Computed values

compound, space group, system, method, result, expt.
LiBiO3 (lithium bismuthate), "R-3c, No. 167", -, GGA-PBE, frequency of the lowest Γ-point optical mode (negative values denote imaginary frequencies) -153.9 cm-1, -
potassium nickel arsenide (K2NiAs2), "Cmcm, No. 63", -, GGA-PBE, a 6.636 angstrom; length of lattice vector b 14.06 angstrom; cell length c 5.793 angstrom, "a = 6.606, b = 13.867, c = 5.745 Å (diffraction, on the paper's own axes)"
MgAgAs-type AuLuSn, -, -, GGA-PBE, atomic volume 24.5 Å3/atom, volume = 23.58 Å³/atom (diffraction)
In3GaO6, R3, +3.38% shear strain between [0001] and [11-20], PBE+D3(BJ), energy difference ΔE with respect to the unstrained lattice 2.631 meV atom⁻¹; shear component of the stress tensor 2.024 GPa, -